Simulation summary

According to r2SCAN+D3(BJ), Fr₂RbBiH₂F₄ [I4/mmm, #139] (remark: without LO-TO splitting) has an ω_max(Γ) of 1296 cm-1.
According to DFT-PBEsol, CsCl-type RuSi [Pm-3m] has an intrinsic resistivity at 300 K of 4.2 micro-ohm cm.
At the DFT-PBEsol level, YPd₆Zn [P4/mmm, #123] shows a formation energy from the elements of -0.57 eV atom⁻¹.
At the PET-OMat-S (machine-learned potential) level, Sn₄SiGe₅ [R3m, #160] shows a K0 of 48 GPa.
According to hybrid DFT (HSE06), chalcopyrite CdGeAs₂ [I4̄2d, #122] has a volume per atom of 25.3 A^3/atom.
At the DFT-PBEsol level, ScY₂AlN₄ [I4̄, #82] shows a static dielectric constant κ of 12.4.
According to MACE-MPA-0 (machine-learned potential), Mg₃Sc₂Ru [P4/mmm, #123] (remark: without LO-TO splitting) has an ω_max(Γ) of 244 cm-1.
According to hybrid DFT (HSE06), TiIrAgGa [F4̄3m, #216] (remark: doubtful: it includes the strain energy of another functional's geometry) has a formation energy from the elements of -0.43 eV atom⁻¹.
At the SevenNet-l3i5 (machine-learned potential) level, Sr₃Lu₂Ag₂O₅Se₂ [I4/mmm, #139] (remark: without LO-TO splitting) shows an ω_max(Γ) of 695 cm-1.
According to SevenNet-l3i5 (machine-learned potential), TiNi₄Pt [F4̄3m, #216] has a formation energy from the elements of -0.44 eV atom⁻¹.
At the DFT-PBEsol level, Cu2In2SeSTe2 [C2] (remark: without LO-TO splitting) shows an ω_max(Γ) of 287 cm-1.
According to r2SCAN+D3(BJ), GeSiC2 [P-6m2] (+0.5% uniaxial strain along [1-100]) has an E(ε) − E(0) of 0.499 meV/atom and a uniaxial stress (+ tensile, − compressive) of 2.236 GPa.
At the DFT-PBEsol level, SrAl₂SnO₆ [R3, #146] (remark: doubtful) shows a hole effective mass mh* harmonically averaged over directions of 2.175 m₀.
According to DFT (LDA), ScCo₂Sn [Fm3̄m, #225] (at 20 GPa) has a density of electronic states g(E) within roughly 0.2 eV on either side of the Fermi level of 0.580 states/eV per atom, an average vF of 3.108 10⁵ m/s, a spin polarisation in the vicinity of the Fermi level of 24.82 % and a maximum spin magnetic moment on a single atom of 0.500 μ_B. As measured, ScCo2Sn (Fm-3m) at ambient pressure has an ordered moment of 0.55 μB (for Co, magnetization at 5 K).
According to DFT-PBEsol, Ca₂Cu₂Ga [C2/m, #12] has a volume per atom of 20.0 A^3/atom.
At the DFT (LDA) level, Rh₂CdPb₃ [Fmmm, #69] shows a volume per atom of 22.3 A^3/atom.
At the r2SCAN+rVV10 level, NbAl [Cmmm] shows a density of electronic states g(E) within roughly 0.2 eV on either side of the Fermi level of 0.429 states/eV per atom and an average vF of 5.625 10⁵ m/s.
At the DFT-PBEsol level, CdLuNO [Pmma, #51] (remark: doubtful: two programs disagree under PBEsol) shows a mean clamped-ion dielectric constant of 6.321 and a long-wavelength index of refraction (isotropic average) of 2.514.
According to DFT (r2SCAN), BaCd₂AgGe [I4mm, #107] has a ρ0λ along c of 16.70 10⁻¹⁶ Ω m².
According to DFT-PBEsol, InB₄N₃P₂ [Imm2, #44] has a formation energy from the elements of 0.00 eV atom⁻¹.
According to PBEsol+SOC, CrSeTe [P3m1, #156] has a density of electronic states g(E) within roughly 0.2 eV on either side of the Fermi level of 0.542 states/eV per atom, a maximum spin magnetic moment on a single atom of 2.651 μ_B and a largest orbital moment magnitude on any atom of 0.007 μ_B.
According to HSEsol, PMCA Cu₂ZnSnS₄ (-3.6% biaxial strain in the (001) plane, other dimensions held) has a calculated lowest direct bandgap of 1.350 eV, an E(ε) − E(0) of 32.34 meV/atom and a mean in-plane stress (negative in compression) of -7.606 GPa.
According to BLYP, Au₆BSn₂ [Fm3̄m, #225] has a density of electronic states g(E) within roughly 0.2 eV on either side of the Fermi level of 0.319 states/eV per atom.
At the r2SCAN+rVV10 level, WOF₃ [Cmcm, #63] (+1.6% biaxial strain in the (100) plane) shows a unit cell dimension b of 5.602 angstrom, a unit-cell edge length c of 5.586 angstrom, a ρ_calc of 6.741 g/cc, a ⟨dNN⟩ of 1.904 angstrom, a smallest first-neighbour distance of tungsten of 1.852 angstrom and a maximum first-shell bond length around tungsten of 2.101 angstrom.
According to DFT (r2SCAN), ScCuSnS3 [Cmc21] has a volume per atom of 20.4 A^3/atom.
According to PET-MAD-S 1.6 (machine-learned potential), Sr3PbTe4 [Pmmm] has a Voigt–Reuss–Hill shear modulus of 21.87 GPa, a modulus of elasticity (Hill average) of 54.82 GPa, a Hill-averaged Poisson ratio of 0.254, a longitudinal sound velocity vl (polycrystalline) of 3.459 km s⁻¹, a polycrystalline transverse sound velocity of 1.988 km s⁻¹ and a Debye temperature from elastic constants of 197.6 K.
At the LC-ωPBE level, ZnAlBiTe [R3m, #160] (on the lattice of ZnAlSbTe) shows a calculated band gap Eg of 5.51 eV.
At the MACE-MPA-0 (machine-learned potential) level, Ga₄AsSb₃ [R3m, #160] (remark: without LO-TO splitting) shows an ω_max(Γ) of 227 cm-1.
According to PBEsol+DMFT, YNiSiN [P4/nmm, #129] has a largest paramagnetic-state d-shell local moment at long times of 0.072 μ_B, an instantaneous d-shell moment (maximum over sites) of 0.978 μ_B and an effective mass enhancement of 1.133.
According to PET-OMat-S (machine-learned potential), Cs₂ThBr₆ [P3̄m1, #164] has a C44 of 1.05 GPa, a highest phonon frequency at q = 0 for the cell used in the calculation of 178.5 cm-1, a Hill-averaged Poisson ratio of 0.338, a longitudinal sound velocity vl (polycrystalline) of 1.610 km s⁻¹, a polycrystalline transverse sound velocity of 0.797 km s⁻¹ and a Debye temperature from elastic constants of 76.45 K.
At the hybrid DFT (HSE06) level, TiGe [P6̄m2, #187] shows a density of electronic states g(E) within roughly 0.2 eV on either side of the Fermi level of 0.427 states/eV per atom, a spin polarisation in the vicinity of the Fermi level of 41.77 % and a maximum spin magnetic moment on a single atom of 1.147 μ_B.
At the DFT-PBEsol level, NiCu3Ag2 [P-3m1] (+2% uniaxial strain along [0001], other dimensions held) (remark: without LO-TO splitting) shows an ω_max(Γ) of 258 cm-1.